DFT results

compound  symmetry  system  method  remark  result  observed
HfMoC  P3m1  -  SevenNet-l3i5 (machine-learned potential)  -  shear modulus (Hill average) 81.47 GPa; Young's modulus (Hill average) 216.8 GPa; elastic constant C11 314.8 GPa; elastic constant C12 127.7 GPa; elastic constant C13 173.8 GPa; elastic constant C33 360.3 GPa  -
Cu3MoTi2  P3m1  -  EAM (force field)  doubtful: it relaxed to a cell whose proportions differ from the given one's by over 8%  shear modulus (Hill average) 30.53 GPa; Young's modulus (Hill average) 83.12 GPa; elastic constant C11 132.5 GPa; elastic constant C12 93.77 GPa; elastic constant C13 63.97 GPa; elastic constant C33 192.2 GPa  -
Al7Ag  P-6m2  -  PET-OMat-S (machine-learned potential)  -  shear modulus (Hill average) 10.35 GPa; Young's modulus (Hill average) 29.71 GPa; elastic constant C11 105.9 GPa; elastic constant C12 71.57 GPa; elastic constant C13 56.80 GPa; elastic constant C33 109.1 GPa  -
In5P4As  I-4  -  GFN1-xTB (tight binding)  -  shear modulus (Hill average) 23.19 GPa; Young's modulus (Hill average) 62.13 GPa; elastic constant C11 90.36 GPa; elastic constant C12 48.76 GPa; elastic constant C13 54.19 GPa; elastic constant C33 85.75 GPa  -
Al4Cu  R-3m  -  MACE-MPA-0 (machine-learned potential)  -  shear modulus (Hill average) 27.80 GPa; Young's modulus (Hill average) 75.28 GPa; elastic constant C11 120.5 GPa; elastic constant C12 67.48 GPa; elastic constant C13 70.05 GPa; elastic constant C33 117.4 GPa  -
Nb2TaP3  P-6m2  -  PET-OMAD-S (machine-learned potential)  -  shear modulus (Hill average) 104.6 GPa; Young's modulus (Hill average) 263.5 GPa; elastic constant C11 248.8 GPa; elastic constant C12 109.8 GPa; elastic constant C13 151.6 GPa; elastic constant C33 371.9 GPa  -
InCu3PdV3  P4mm  -  PET-MAD-S 1.6 (machine-learned potential)  -  shear modulus (Hill average) 56.27 GPa; Young's modulus (Hill average) 148.9 GPa; elastic constant C11 184.0 GPa; elastic constant C12 111.1 GPa; elastic constant C13 123.2 GPa; elastic constant C33 180.4 GPa  -
RbH  Fm-3m  same cell size and shape as CsH  r2SCAN meta-GGA  -  shear modulus (Hill average) 6.02 GPa; Young's modulus (Hill average) 13.31 GPa; elastic constant C11 11.63 GPa; elastic constant C12 2.65 GPa; elastic constant C44 7.32 GPa  -
Zn2InVAs4  I-4  -  PET-OMAD-S (machine-learned potential)  -  shear modulus (Hill average) 16.23 GPa; Young's modulus (Hill average) 44.93 GPa; elastic constant C11 81.82 GPa; elastic constant C12 58.39 GPa; elastic constant C13 55.79 GPa; elastic constant C33 79.46 GPa  -
Ge3Hf3N8  P-6  -  PET-OMat-S (machine-learned potential)  -  shear modulus (Hill average) 34.94 GPa; Young's modulus (Hill average) 96.83 GPa; elastic constant C11 189.7 GPa; elastic constant C12 130.0 GPa; elastic constant C13 92.80 GPa; elastic constant C33 261.9 GPa  -
cubic double perovskite FeCoLa2O6  -  -  PET-OMat-S (machine-learned potential)  -  shear modulus (Hill average) 95.19 GPa; Young's modulus (Hill average) 241.3 GPa; elastic constant C11 322.5 GPa; elastic constant C12 98.25 GPa; elastic constant C44 85.32 GPa; Poisson's ratio (Hill average) 0.268  -
TlInCo4  P-6m2  -  PET-OMat-S (machine-learned potential)  -  shear modulus (Hill average) 17.76 GPa; Young's modulus (Hill average) 50.90 GPa; elastic constant C11 166.8 GPa; elastic constant C12 159.9 GPa; elastic constant C13 52.09 GPa; elastic constant C33 270.3 GPa  -
LiMgAlF6  P312  -  PET-MAD-S 1.6 (machine-learned potential)  -  shear modulus (Hill average) 59.36 GPa; Young's modulus (Hill average) 146.6 GPa; elastic constant C11 168.1 GPa; elastic constant C12 54.35 GPa; elastic constant C13 57.78 GPa; elastic constant C33 152.8 GPa  -
CrW2O9  Cmmm  -  PET-MAD-S 1.6 (machine-learned potential)  -  shear modulus (Hill average) 111.7 GPa; Young's modulus (Hill average) 274.9 GPa; Poisson's ratio (Hill average) 0.231; longitudinal speed of sound in a polycrystal 7.620 km/s; transverse speed of sound in a polycrystal 4.506 km/s; elastic Debye temperature 614.0 K  -
Nb4TaHfN6  Pm  -  PET-OMAD-S (machine-learned potential)  -  shear modulus (Hill average) 162.0 GPa; Young's modulus (Hill average) 408.8 GPa; Poisson's ratio (Hill average) 0.262; longitudinal speed of sound in a polycrystal 6.864 km/s; transverse speed of sound in a polycrystal 3.900 km/s; elastic Debye temperature 587.8 K  -
BaZrO2  R3m  -  SevenNet-0 (machine-learned potential)  -  shear modulus (Hill average) 21.70 GPa; Young's modulus (Hill average) 60.01 GPa; elastic constant C11 134.7 GPa; elastic constant C12 101.7 GPa; elastic constant C13 50.43 GPa; elastic constant C33 114.5 GPa  -
MnSiO3  R-3  -  rigid-ion Morse (force field)  -  shear modulus (Hill average) 56.60 GPa; Young's modulus (Hill average) 152.1 GPa; Poisson's ratio (Hill average) 0.344; longitudinal speed of sound in a polycrystal 7.340 km/s; transverse speed of sound in a polycrystal 3.579 km/s; elastic Debye temperature 558.5 K  -
GaAs  F-43m  on the lattice of GaP  SevenNet-0 (machine-learned potential)  -  shear modulus (Hill average) 23.18 GPa; Young's modulus (Hill average) 64.30 GPa; elastic constant C11 116.9 GPa; elastic constant C12 83.80 GPa; elastic constant C44 29.07 GPa; Poisson's ratio (Hill average) 0.387  unstrained GaAs (F-43m): C11 = 118.8 GPa (single crystal, 293 K, ultrasonic); unstrained GaAs (sphalerite, F-43m): Poisson's ratio = 0.29; unstrained GaAs (zincblende, F-43m): shear modulus = 48.8 GPa (isotropic polycrystal average), Young's modulus = 120 GPa, C12 = 53.5 GPa, C44 = 59.4 GPa (single crystal, pure)
SnTi2Pb3O9  Cm  -  MACE-MPA-0 (machine-learned potential)  -  shear modulus (Hill average) 38.48 GPa; Young's modulus (Hill average) 98.69 GPa; Poisson's ratio (Hill average) 0.282; longitudinal speed of sound in a polycrystal 4.153 km/s; transverse speed of sound in a polycrystal 2.287 km/s; elastic Debye temperature 309.5 K  -
MgSiN2  R3m  -  DFT-LDA  -  shear modulus (Hill average) 86.44 GPa; Young's modulus (Hill average) 221.4 GPa; elastic constant C11 329.1 GPa; elastic constant C12 111.4 GPa; elastic constant C13 65.85 GPa  MgSiN2 (Pna21): shear modulus = 113 GPa (powder), Young's modulus = 281 GPa (powder)
Cd2AsI  R3m  -  GGA-PBE  -  shear modulus (Hill average) 5.91 GPa; Young's modulus (Hill average) 15.70 GPa; elastic constant C11 50.62 GPa; elastic constant C12 27.30 GPa; elastic constant C13 4.37 GPa; elastic constant C33 11.09 GPa  -
Pb2MnSr  I4/mmm  -  MACE-MPA-0 (machine-learned potential)  not the ground state  shear modulus (Hill average) 11.82 GPa; Young's modulus (Hill average) 30.49 GPa; elastic constant C11 47.43 GPa; elastic constant C12 23.07 GPa; elastic constant C13 17.79 GPa; elastic constant C33 23.55 GPa  -
Li2TaSbO6  P4/m  -  SevenNet-l3i5 (machine-learned potential)  -  shear modulus (Hill average) 94.10 GPa; Young's modulus (Hill average) 231.9 GPa; elastic constant C11 230.9 GPa; elastic constant C12 116.3 GPa; elastic constant C13 48.98 GPa; elastic constant C33 425.0 GPa  -
Ni2PdRuGe4  Pm  -  MACE-MPA-0 (machine-learned potential)  -  shear modulus (Hill average) 48.47 GPa; Young's modulus (Hill average) 129.1 GPa; Poisson's ratio (Hill average) 0.331; longitudinal speed of sound in a polycrystal 4.728 km/s; transverse speed of sound in a polycrystal 2.375 km/s; elastic Debye temperature 322.5 K  -